- Mn2SnGe in I4mm, +3% biaxial strain in the (001) plane: r2SCAN calculated band gap E_g 0.00 eV
- KSmO2 in R-3m, +2.25% uniaxial strain along [11-20]: r2SCAN calculated band gap E_g 0.93 eV
- MoW3S8 in Imm2, -1.5% uniaxial strain along [100], other dimensions held: r²SCAN+rVV10 calculated band gap E_g 1.06 eV; vs measured: Mo0.25W0.75S2 (alloy, P63/mmc): optical gap 1.9 eV (1 layer, reflectance contrast at room temperature)
- AlGa4BAs6 in #156, ε_biax = -2% in the (11-20) plane: r2SCAN calculated band gap E_g 0.18 eV
- PbBi2Te2Se2 in P2/m, +3% uniaxial strain along [100]: LDA calculated band gap E_g 0.30 eV
- C7H16F3NO3S in #2, pressure: 1 GPa: DD-RSH-CAM calculated band gap E_g 11.46 eV
- Ni2AgPb in Fm-3m: PBEsol+DMFT calculated band gap E_g 0.00 eV
- InNb3 in #123: r2SCAN calculated band gap E_g 0.00 eV; vs measured: InNb3 (Pm-3n): band gap 0 eV (a metal, no gap)
- C22H17N in #5: TPSSh calculated band gap E_g 3.56 eV
- Zn5MgSe2Te4 in #156, uniaxial strain ε = +2.25% along [1-100]: r2SCAN calculated band gap E_g 1.19 eV
- ZnCdSSe in #186, +2% biaxial strain in (10-10), no Poisson relaxation: r²SCAN0 calculated band gap E_g 2.95 eV; vs measured: Cd0.5Zn0.5S0.5Se0.5 (wurtzite, P63mc): band gap 2.43 eV (film, 300 K, optical transmission)
- Zn2Cd3MgS6 in #156, constrained to the MgCd3Zn2Se6 lattice: DSH calculated band gap E_g 2.64 eV
- Sn4Ta4TeSe3 in I4mm, +1% biaxial strain in the (001) plane: HSE06+D3(BJ) calculated band gap E_g 0.00 eV
- CoLaGe6 in #123: HSE06 calculated band gap E_g 0.00 eV
- Cu3Co in #65, constrained to the CoPt3 lattice: HSE06 calculated band gap E_g 0.00 eV
- AuZr4AsO2 in #187: r2SCAN calculated band gap E_g 0.00 eV
- SrCF in #12: MS2 calculated band gap E_g 4.17 eV
- Al3Pt2SrBa in #8: HSE06 calculated band gap E_g 0.00 eV
- wolframite-type indium tantalate: mBEEF calculated band gap E_g 4.15 eV
- Sn3SeTe2 in #164, P3m1 ordered phase, 17% dissimilar pairs: WC calculated band gap E_g 0.00 eV
- SnSc3 in #221: GW (G0W0 from PBEsol) calculated band gap E_g 0.00 eV
- SnGeSe2 in #12, +2% axial strain along [0001] at fixed cross-section: B1WC calculated band gap E_g 0.38 eV
- FeNb4Zr2As2 in #38: PBEsol+DMFT calculated band gap E_g 0.00 eV
- cesium monouranate in #65: PBEsol calculated band gap E_g 1.99 eV